rigid-ion Morse (force field) predicts that cubic barium stannate has an average volume per atom of 14.0 Å3/atom. When it is measured, the volume is 13.87 Å³/atom (diffraction).
PET-OMat-S (machine-learned potential) gives As5 Ga4 In2 Sb1 [#156] (ε_[112̄0] = -1%, uniaxial) an average volume per atom of 26.6 Å3/atom.
DFT (LDA) predicts that Na3OI [Pm-3m] (+2.4% biaxial strain in the (001) plane) has an average volume per atom of 20.0 Å3/atom.
PET-OMat-S (machine-learned potential) predicts that Ru3Co [Pmm2] has an average volume per atom of 13.0 Å3/atom.
PET-OMAD-S (machine-learned potential) gives Ge1 N4 Si2 [#9] ((010)-plane biaxial strain: +0.5%) an average volume per atom of 10.2 Å3/atom.
optB88-vdW predicts that GeBi2Te4 [R3m] (-1.5% biaxial strain in the (0001) plane) has an average volume per atom of 34.3 Å3/atom. Measurements on unstrained GeBi2Te4 (R-3m) find a volume of 29.61 Å³/atom (diffraction).
DFT-PBEsol predicts that cubic SrTiO3 [Pm-3m] (+2.25% uniaxial strain along [111]) has an average volume per atom of 12.0 Å3/atom. Experiment gives unstrained SrTiO3 (Pm-3m) a volume of 11.91 Å³/atom (diffraction).
DFT-PBEsol predicts that C7 Ta3 Ti2 V2 [#166] ((112̄0)-plane biaxial strain: -1.5%) has an average volume per atom of 9.8 Å3/atom.
DFT-PBEsol predicts that w-boron nitride (ε_[112̄0] = -3%, uniaxial) has an average volume per atom of 5.7 Å3/atom. In experiments on unstrained BN (F-43m), the volume is 5.91 Å³/atom (diffraction).
DFT-PBEsol predicts that In2 Li1 Sn1 [#225] has an average volume per atom of 24.1 Å3/atom.
PET-MAD-S 1.6 (machine-learned potential) gives Ag2 Ca1 I1 N1 [#123] an average volume per atom of 20.4 Å3/atom.
DFT-PBEsol gives Al4 Ni1 Pt3 [#146] an average volume per atom of 13.9 Å3/atom.